- trigonal AlCu<sub>2</sub>ScO<sub>4</sub> (P-3m1): MACE-MPA-0 (machine-learned potential) B<sub>0</sub> 136 GPa
- rhombohedral Hg<sub>3</sub>Cd<sub>4</sub>SeTe<sub>6</sub> (R3m): Stillinger-Weber (force field) B<sub>0</sub> 44 GPa
- WNiP2 (P-3m1): PET-OMat-S (machine-learned potential) B<sub>0</sub> 185 GPa
- tetragonal Cr<sub>2</sub>NbTiC<sub>2</sub> (P4mm): SevenNet-0 (machine-learned potential) B<sub>0</sub> 267 GPa
- cubic TaGe (Fm-3m), cell parameters taken from HfGe: DFT-PBE B<sub>0</sub> 94 GPa
- tetragonal ordered Mg<sub>0.5</sub>Cd<sub>0.5</sub>O (P4/nmm): rev-vdW-DF2 B<sub>0</sub> 141 GPa
- tetragonal CuCoTi<sub>2</sub> (P4/mmm): PET-OMat-S (machine-learned potential) B<sub>0</sub> 147 GPa
- tetragonal TaBaAsO<sub>2</sub> (P4/mmm): DFT-PBEsol B<sub>0</sub> 133 GPa
- trigonal NbTa<sub>2</sub>Ge<sub>3</sub> (P-3m1): DFT-r2SCAN B<sub>0</sub> 158 GPa
- trigonal Na<sub>2</sub>SO (P31m): MACE-MPA-0 (machine-learned potential) B<sub>0</sub> 40 GPa
- orthorhombic SnSi<sub>2</sub> (Imma): GFN1-xTB (tight binding) B<sub>0</sub> 79 GPa
- cubic FeCa<sub>2</sub>H<sub>6</sub> (Fm-3m), cell parameters taken from Ca<sub>2</sub>OsH<sub>6</sub>: MACE-MPA-0 (machine-learned potential) B<sub>0</sub> 35 GPa
- orthorhombic Sn<sub>2</sub>NF<sub>4</sub>Cl (Pmmm): DFT (LDA) B<sub>0</sub> 73 GPa
- cubic BN (F-43m): DFT-PBE B<sub>0</sub> 373 GPa; vs lab value: bulk modulus = 369 GPa (cubic)
- L12-ordered PtFe<sub>3</sub>: DFT-PBE B<sub>0</sub> 174 GPa
- tetragonal AlGa<sub>2</sub>Sb<sub>3</sub> (I-4m2): DFT-PBE B<sub>0</sub> 46 GPa
- monoclinic W<sub>3</sub>Nb (P2/m): PET-OMAD-S (machine-learned potential) B<sub>0</sub> 258 GPa
- CdBi4Te7 (P-3m1): GFN1-xTB (tight binding) B<sub>0</sub> 72 GPa
- CsCl-type CoSi (Pm-3m), cell parameters taken from CoAl: DFT-PBEsol B<sub>0</sub> 155 GPa; vs lab value: unstrained CoSi (P213): bulk modulus = 207 GPa
- orthorhombic CrW<sub>2</sub>O<sub>9</sub> (Cmmm): SevenNet-0 (machine-learned potential) B<sub>0</sub> 119 GPa
- Cd6Se5Te (Cm): MACE-MPA-0 (machine-learned potential) B<sub>0</sub> 38 GPa
- rhombohedral RuNi<sub>2</sub>Co<sub>2</sub> (R-3m): PET-OMat-S (machine-learned potential) (remark: not the ground state) B<sub>0</sub> 192 GPa
- cubic InAgK<sub>2</sub>Cl<sub>6</sub> (Fm-3m): DFT-r2SCAN B<sub>0</sub> 32 GPa
- B2 AlCo (Pm-3m): EAM (force field) B<sub>0</sub> 131 GPa; vs lab value: bulk modulus = 162 GPa (CsCl type)